Computed values

With r2SCAN, we obtain for CoAl2 in I4/mmm, tetragonal a bulk modulus B_0 of 159 GPa. With PET-OMAD-S (machine-learned potential), we obtain for half-Heusler LuNiSb (at 2 GPa) a bulk modulus B_0 of 103 GPa. With r2SCAN, we obtain for YTl2BiSeS3 in Pm, monoclinic a static ε_r of 53. Calculations on Rb2AgAsF6 in Fm-3m, cubic with LDA yield a direction-averaged optical dielectric constant of 3.144, a n_∞ (orientational average) of 1.773 and a birefringence (n_e − n_o) of 0.000. With r2SCAN, we obtain for Y3LuSb2Te2 in Cm, monoclinic a crystal density of 6.680 g/cm3, a mean nearest-neighbor separation of 3.034 Å, a lattice parameter along the a axis of 14.47 Å, a b-axis length of 4.354 Å, a lattice parameter c of 7.536 Å and a conventional unit cell angle β of 99.96 deg. With PBEsol on HSE06 bands+SOC, we obtain for MoSTe in R3m, rhombohedral ((0001) plane strained biaxially by +1%) a one-third of the trace of the hole mobility tensor at 300 K of 134.9 cm² V⁻¹ s⁻¹ and a hole mobility at 300 K averaged over directions in the strained plane of 177.7 cm² V⁻¹ s⁻¹. Calculations on B6P in R-3m, rhombohedral (at 10 GPa) with HSEsol (remark: doubtful: the k-points may have missed a band edge, or a crossing of bands) yield a calculated bandgap energy of 3.4 eV. In experiments on B6P (boron carbide type, R-3m) at ambient pressure, the band gap is 3.3 eV (300 K, indirect, E perpendicular to c, optical absorption). Calculations on CuAu-type In0.5Ga0.5P (-1% [001] uniaxial strain) with GFN1-xTB (tight binding) yield a strain energy E_s of 0.459 meV per atom and a uniaxial stress σ (positive in tension) of -0.609 GPa. With PBEsol, we obtain for wurtzite BP in P63mc (+0.5% biaxial strain in the (10-10) plane) a volume per atom of 12 Å³/atom. Experimentally, unstrained BP (F-43m) has a volume of 11.77 Å³/atom (diffraction). With DD-RSH-CAM, we obtain for rock-salt CdS a calculated min. direct gap of 2.866 eV. In experiments on CdS (wurtzite, P63mc), the band gap is 2.42 eV (at Γ). Calculations on KBr2 in C2/m, monoclinic (+4.5% equibiaxial strain in (100), other strain components zero) with AM05 yield a calculated bandgap energy of 2.0 eV. With r2SCAN+D3(BJ), we obtain for TiMoS4 in Pm, monoclinic a N(E) within ~0.4 eV of E_F of 0.548 states/eV per atom.